Formula, Space group, System, Functional, Remark, Result, measured
Rh3Pt2Ni, "C2/m, #12", -, DFT-PBEsol, -, density of states within about 0.2 eV of the Fermi level 1.691 states/eV per atom; spin polarisation near the Fermi level -3.45 %; shear modulus (Hill average) 127.3 GPa; Young's modulus (Hill average) 330.9 GPa; largest spin moment on one atom 0.511 μB; Poisson's ratio (Hill average) 0.300, -
Al5As4Sb, R-3m, -, DFT (r2SCAN), doubtful, density of states within about 0.2 eV of the Fermi level 0.257 states/eV per atom, -
TaNbWMo, F-43m, -, DFT-PBEsol, -, density of states within about 0.2 eV of the Fermi level 0.610 states/eV per atom; mean Fermi velocity 7.759 10⁵ m/s; shear modulus (Hill average) 85.30 GPa; Young's modulus (Hill average) 229.7 GPa; elastic constant C11 401.1 GPa; elastic constant C12 173.4 GPa, "TaNbWMo (alloy, Im-3m): Young's modulus 220 GPa (296 K, static compression test)"
HfPdRuGa, "F-43m, #216", -, SCAN, -, density of states within about 0.2 eV of the Fermi level 0.631 states/eV per atom; mean Fermi velocity 4.225 10⁵ m/s, -
TaAu2Cu, "P4/mmm, #123", -, hybrid DFT (HSE06), -, density of states within about 0.2 eV of the Fermi level 0.362 states/eV per atom; mean Fermi velocity 9.161 10⁵ m/s, -
HfV2In, "P4/mmm, #123", constrained to the HfZr2In lattice, r²SCAN+SOC, -, "density of states within about 0.2 eV of the Fermi level 1.022 states/eV per atom; largest spin moment on one atom 2.180 μB; largest orbital moment on one atom, in size 0.050 μB", -
ZnNbF6, Fm-3m, -1.5% biaxial strain in the (001) plane, optB86b-vdW, "doubtful: the average over energy may be far from the value at the Fermi level itself, and can even change the other way", density of states within about 0.2 eV of the Fermi level 1.841 states/eV per atom, -
MnRuNi2Al4, "P4/mmm, #123", -, HISS, -, density of states within about 0.2 eV of the Fermi level 0.213 states/eV per atom; spin polarisation near the Fermi level 1.90 %; largest spin moment on one atom 3.838 μB, -
Ti3MoRu3Co, "P4mm, #99", -, DFT-PBEsol, -, density of states within about 0.2 eV of the Fermi level 0.612 states/eV per atom; spin polarisation near the Fermi level -4.13 %; shear modulus (Hill average) 91.70 GPa; Young's modulus (Hill average) 243.1 GPa; elastic constant C11 365.1 GPa; elastic constant C12 120.5 GPa, -
FeNi2Te4, "C2/m, #12", under biaxial strain of +1% in the (100) plane, DFT-PBEsol, -, "density of states within about 0.2 eV of the Fermi level 0.813 states/eV per atom; spin polarisation near the Fermi level -13.94 %; largest spin moment on one atom 0.573 μB; energy relative to the unstrained cell 1.722 meV/atom; mean in-plane stress, positive in tension 1.460 GPa", -
ScZr4TiGe4, "P4/m, #83", -, DFT-PBEsol, -, density of states within about 0.2 eV of the Fermi level 0.965 states/eV per atom; shear modulus (Hill average) 81.86 GPa; Young's modulus (Hill average) 202.8 GPa; elastic constant C11 230.5 GPa; elastic constant C12 73.91 GPa; elastic constant C13 88.49 GPa, -
K3OsS4, "I4/mmm, #139", -, DFT (r2SCAN), -, density of states within about 0.2 eV of the Fermi level 0.505 states/eV per atom; spin polarisation near the Fermi level 49.28 %; largest spin moment on one atom 0.890 μB, -
Pt2AuSn4, "R-3m, #166", -, DFT (r2SCAN), -, density of states within about 0.2 eV of the Fermi level 0.306 states/eV per atom, -
ScTiIr2, "P4/mmm, #123", constrained to the ScTiNi2 lattice, vdW-DF-cx, -, density of states within about 0.2 eV of the Fermi level 0.773 states/eV per atom; mean Fermi velocity 3.683 10⁵ m/s, -
TiS, P-6m2, +0.8% biaxial strain in the (11-20) plane, r²SCAN+rVV10, -, density of states within about 0.2 eV of the Fermi level 0.161 states/eV per atom; mean Fermi velocity 2.389 10⁵ m/s, -
TiWAlC, "P-6m2, #187", [1-100] axis strained uniaxially by +1%, DFT (r2SCAN), -, "density of states within about 0.2 eV of the Fermi level 0.543 states/eV per atom; energy relative to the unstrained cell 1.145 meV/atom; uniaxial stress, positive in tension 2.822 GPa", -
WPt7, "I4/mmm, #139", -, DFT-PBEsol, -, density of states within about 0.2 eV of the Fermi level 1.057 states/eV per atom, -
VWTa2C4, "R-3m, #166", -, DFT-PBEsol, -, density of states within about 0.2 eV of the Fermi level 0.359 states/eV per atom, -
WTaMoCo5, "Cm, #8", -, vdW-DF-C09, -, density of states within about 0.2 eV of the Fermi level 0.979 states/eV per atom, -
HfNbS2Te2, P3m1, -, MS-PBEl, -, density of states within about 0.2 eV of the Fermi level 0.591 states/eV per atom, -
MnIrO4, "P2/m, #10", -, r²SCAN+rVV10, doubtful, density of states within about 0.2 eV of the Fermi level 0.328 states/eV per atom; spin polarisation near the Fermi level 77.56 %; largest spin moment on one atom 2.832 μB, -
W2Ru7Co, "P3m1, #156", -, BLYP, -, density of states within about 0.2 eV of the Fermi level 0.911 states/eV per atom; spin polarisation near the Fermi level -2.83 %; largest spin moment on one atom 0.581 μB, -
TiPdTe4, "Cm, #8", -, optB88-vdW, -, density of states within about 0.2 eV of the Fermi level 0.415 states/eV per atom, -
Ir3Te2, "R32, #155", -, DFT (r2SCAN), -, density of states within about 0.2 eV of the Fermi level 0.656 states/eV per atom, -
Ga5As2Sb3, R3m, -0.75% biaxial strain in the (0001) plane, DFT-PBEsol, -, "density of states within about 0.2 eV of the Fermi level 0.032 states/eV per atom; energy relative to the unstrained cell 1.308 meV/atom; mean in-plane stress, positive in tension -0.980 GPa", -
CrS, P63/mmc, -, DFT (LDA), not the ground state; doubtful: it relaxed to a cell whose proportions differ from the given one's by over 8%, density of states within about 0.2 eV of the Fermi level 1.277 states/eV per atom; mean Fermi velocity 2.709 10⁵ m/s; largest spin moment on one atom 0.000 μB, "CrS (monoclinic, C2/c): ordered moment 3.4 μB (for Cr, neutron diffraction)"
Ca2MgRh2, "Immm, #71", -, hybrid DFT (HSE06), -, density of states within about 0.2 eV of the Fermi level 0.288 states/eV per atom; shear modulus (Hill average) 29.42 GPa; Young's modulus (Hill average) 77.00 GPa; Poisson's ratio (Hill average) 0.309; longitudinal speed of sound in a polycrystal 4.689 km/s; transverse speed of sound in a polycrystal 2.467 km/s, -
Cu4Zn3, "I4/mmm, #139", -, DFT-PBEsol, -, density of states within about 0.2 eV of the Fermi level 0.277 states/eV per atom, -
FePt6Ni, "P4/mmm, #123", under biaxial strain of -2% in the (001) plane, WC, -, density of states within about 0.2 eV of the Fermi level 1.113 states/eV per atom; largest spin moment on one atom 3.126 μB, -
CoAg2Al2, "Imm2, #44", -, DFT (r2SCAN), -, density of states within about 0.2 eV of the Fermi level 0.396 states/eV per atom, -
PdAu2Sn4, "R-3m, #166", constrained to the PdAu2In4 lattice, SCAN, -, density of states within about 0.2 eV of the Fermi level 0.388 states/eV per atom, -
Au4CuGa, "Cmmm, #65", -, HSE12, doubtful: it relaxed to a cell whose proportions differ from the given one's by over 8%, density of states within about 0.2 eV of the Fermi level 0.221 states/eV per atom, -